Calculated properties

* rubidium barium vanadium oxide RbBaVO3 [Cmce]: PBE+U volume 19 Å³ per atom
* In6GeS [P-6m2]: DFT (LDA) volume 29 Å³ per atom
* intermetallic Mo6RuNi [Pm-3], -4.5% [001] uniaxial strain, lateral dimensions fixed: DFT (PBEsol) avg. NN distance r_NN 2.457 angstrom, minimum first-shell coordination distance d_min of Mo 2.325 angstrom, maximum first-shell bond length around molybdenum 2.974 angstrom
* tantalum vanadium oxide Ta3VO10 [Pmm2]: DFT (PBE) (remark: doubtful) m_h* (harmonic average over directions) 2.302 m0
* HfGeO4 (hafnium germanate) [Cmmm], -2.4% biaxial strain parallel to (010): DFT (r2SCAN) calculated direct gap E_g,dir 2.554 eV
* ZrTiO4 (zirconium titanate) [P-4m2]: DFT (PBE) formation enthalpy -3.1 eV/atom; vs measured: ZrTiO4 (alloy, Pbcn): formation enthalpy = -2024 kJ/mol (298.15 K, oxide-melt solution calorimetry)
* Ce2CdHgO6 [R32], +1.2% biaxial strain in the (11-20) plane: DFT (PBEsol) cell parameter a 5.867 angstrom, cell parameter along the c axis 15.54 angstrom, density 7.509 g/cm³, avg. NN distance r_NN 2.179 angstrom, minimum first-shell coordination distance d_min of O 2.144 angstrom, maximum first-shell bond length around oxygen 2.268 angstrom
* AuCu3-type YSn3 [Pm-3m]: DFT (r2SCAN) volume 26 Å³ per atom
* Cs2ClBr [R-3m]: revPBE average electronic part of the relative permittivity 2.401
* Sn5STe4 [I4/mmm], +1% biaxial strain parallel to (001): DFT (PBE) strain energy 2.191 meV/atom, avg. in-plane stress (+ = tension) 1.103 GPa
* W2SSe3, freestanding sheet, uniaxial strain of +2% in the sheet plane, transverse to the shortest primitive vector: GFN1-xTB (tight binding) conduction-band effective mass 0.44 m0
* cobalt nickel silicide CoNi4Si10 [I4/m], at 10 gigapascals: DFT (LDA) density of states within about 0.4 eV of the Fermi energy 0.200 states/eV per atom
* scandium indium gallium sulfide ScInGa2S6 [R3]: DFT (PBEsol) formation enthalpy -0.9 eV/atom
* barium strontium hafnium oxide BaSrHf2O6 [P4/mmm], +2% [110] uniaxial strain, lateral dimensions fixed: DFT (PBEsol) m_h* (harmonic average over directions) 1.221 m0, strain energy 5.332 meV/atom, σ (uniaxial, tension positive) 5.977 GPa
* ZnV2O6 (zinc metavanadate) [C2]: DFT (PBE) (remark: doubtful: this method may have relaxed the cell to another structure than the given one) minimum first-shell coordination distance d_min of Zn 1.947 angstrom, maximum first-shell bond length around zinc 1.964 angstrom
* Al2InAsSb2 [Cm], lattice parameters set to GaAl2AsSb2 values: DFT (PBEsol) bulk modulus B_0 72 GPa